Compound & Space group & System & Functional & Remark & Theoretical E$_{g}$ [eV] & experiment \\
\hline
delafossite CuAlO$_{2}$ & No. 166 & (0001) biaxial strain, ε = +0.8% & DFT-PBE & - & 1.97 & - \\
Ti3Si3N8 & P-6 & on the lattice of Ge3Si3N8 & RPBE & - & 2.14 & - \\
ZrTi7N4 & Cm & - & DFT-PBEsol & - & 0.00 & - \\
PbZnS2 & P3m1 & - & DFT-PBEsol & - & 0.67 & - \\
RbZnCO$_{3}$F & No. 187 & - & HSE06@PBE & - & 2.75 & - \\
V$_{6}$PtPd & No. 200 & +1.5% (001) biaxial strain, out-of-plane dimension fixed & DFT-PBEsol & - & 0.00 & - \\
RuPdIr$_{2}$Si$_{8}$ & No. 10 & at a pressure of 2.5 GPa & optB88-vdW & - & 0.00 & - \\
In$_{3}$O$_{4}$Cl & No. 123 & - & DFT-PBEsol & - & 0.00 & - \\
Al2PAs & R3m & +1.5% biaxial strain in the (0001) plane & HSE06@PBE & - & 2.10 & - \\
Cd2O8SSe & Amm2 & - & hybrid DFT (HSE06) & - & 4.17 & - \\
PbSi$_{3}$C$_{2}$Ge$_{2}$ & No. 156 & constrained to the SnSi$_{3}$C$_{2}$Ge$_{2}$ lattice & DFT (LDA) & - & 0.00 & - \\
VW3MoC4N & Cm & +1.5% uniaxial strain along [100] & DFT-PBEsol & - & 0.00 & - \\
NaLi2Bi3S6 & C2/m & -1.5% biaxial strain in the (010) plane & hybrid DFT (HSE06) & - & 2.02 & - \\
InGaO3 & R32 & - & HSE06+D3(BJ)-ATM & - & 3.37 & InGaO3 (β-Ga2O3 type, C2/m): band gap 3.3 eV (approximate) \\
InCuH2O2 & C2 & at 8 GPa & r2SCAN+D4 & - & 0.00 & - \\
Pb$_{2}$SSe & No. 12 & - & PW91 & - & 0.56 & PbS0.5Se0.5 (alloy, Fm-3m): band gap 0.33 eV (300 K) \\
Zn$_{2}$SSe & No. 115 & - & PBE+D3(BJ) & - & 1.56 & - \\
SiPBr & Ima2 & - & hybrid DFT (HSE06) & - & 1.61 & - \\
VZrS2Se2 & P-3m1 & +3% biaxial strain in the (0001) plane & DFT-PBE & - & 0.00 & - \\
tetragonal LaC$_{2}$ & No. 139 & -0.8% [001] uniaxial strain & WC & - & 0.00 & unstrained LaC2 (tI6 (CaC2 type), I4/mmm): band gap 0 eV (a metal, no gap) \\
Sr6SiGeO2 & Pmma & Pmma order with 33% unlike pairs & PBE+D3 & - & 0.18 & - \\
Sc$_{2}$SeTe$_{2}$ & - & 2D sheet & hybrid DFT (HSE06) & - & 1.32 & - \\
ZrPdTe$_{4}$ & No. 10 & - & rev-vdW-DF2 & - & 0.00 & - \\
TiGeO$_{4}$ & No. 115 & - & HSEsol & - & 3.50 & - \\
Cs$_{2}$S$_{3}$ & No. 36 & (010) biaxial strain, ε = +1% & r2SCAN+rVV10 & - & 1.63 & - \\
S4VW & R3m & - & DFT-PBE & - & 0.00 & - \\
RbNiCl$_{3}$ & No. 194 & (0001) biaxial strain, ε = -2.25% & B3LYP & - & 3.96 & - \\
In$_{2}$Ga$_{4}$AlSb$_{7}$ & No. 44 & - & DFT-PBE & doubtful: so small a gap may close between the k-points & 0.04 & - \\
WMoN2 & P-6m2 & +2% biaxial strain in the (0001) plane & BLYP & - & 0.00 & - \\
Tl$_{2}$SnPbI$_{6}$ & No. 83 & - & DFT-PBE & - & 1.10 & - \\
Na$_{2}$TaNbSe$_{6}$ & No. 225 & at a pressure of 4 GPa & PBE+rVV10L & - & 0.00 & - \\
Ti$_{3}$Ta$_{5}$C$_{4}$ & No. 156 & under uniaxial strain of -1.5% in the [0001] direction, other dimensions fixed & PW91 & - & 0.00 & - \\